| Crystal | Symmetry | Case | Functional | Remark | Result | observed |
|---|---|---|---|---|---|---|
| Cs3KAg4Ti2Te8 | Amm2, orthorhombic | - | PBEsol | doubtful | electron effective mass m* 1.29 m0 | - |
| KNa3In2Al2 | P-4m2, tetragonal | - | PET-MAD-S 1.6 (machine-learned potential) | - | Voigt–Reuss–Hill shear modulus 14.62 GPa; Hill Young's modulus EH 37.10 GPa; frequency of the highest optical mode at Γ in the computed cell 222.2 1/cm; enthalpy of mixing ΔH_mix from the F-43m end members Na2InAl and K2InAl 23.24 meV atom⁻¹ | - |
| bismuth orthotantalate (BiTaO4) | I4_1/amd, tetragonal | (110)-oriented surface, slab thickness = 10.6 Å | revPBE | - | electron affinity χ 4.14 eV | - |
| TaWSi4 | Cmmm, orthorhombic | neutral vacant Si site (Va_Si) (next to 5 Si, 3 Ta and 2 W), 36 atoms per supercell | r2SCAN | - | mean density of states in a window of roughly ±0.4 eV centred on EF 0.318 states/eV per atom | - |
| Al2O3 | P3121 | (0001) surface, 8.3 Å film | HSE06@PBE | - | theoretical direct band gap 5.380 eV | bulk Al2O3 (α, R-3c): band gap = 8.8 eV (direct) |
| bcc elemental iron(111) slab | Im-3m, cubic | slab thickness = 14.6 Å | PBEsol | - | E_vac − EF 4.04 eV | work function = 4.81 eV ((111) face) |
| SnSi2Ge3 | Imm2 | (010) surface, 18.2 Å film, hydrogen-capped | PBE | - | VBM depth below vacuum 3.89 eV | - |
| titanium monosilicide (TiSi) | Cmmm, orthorhombic | (100)-oriented surface, slab thickness = 10.8 Å | PBE | doubtful | mean density of states in a window of roughly ±0.2 eV centred on EF 0.639 states/eV per atom | - |
| Sc3AlN4(11-20) slab | R-3m, rhombohedral | slab thickness = 7.7 Å | HSE06 | - | electron affinity χ 2.58 eV | - |
| cadmium dibromide (CdBr2) | - | In-on-Cd substitution (In_Cd) in a sheet, 1/12 substitution | r2SCAN | - | substitutional energy 1.06 eV | - |
| hexagonal lanthanum sesquioxide(0001) slab | - | slab thickness = 6.0 Å | PBEsol | - | γ_surf 0.77 J m⁻² | - |
| C11b tungsten silicide | - | Nb-on-W substitution (Nb_W), (001)-oriented, in-plane biaxial strain of -2.4%, 1 of 9 sites doped | PBE | - | substitutional energy -0.41 eV | - |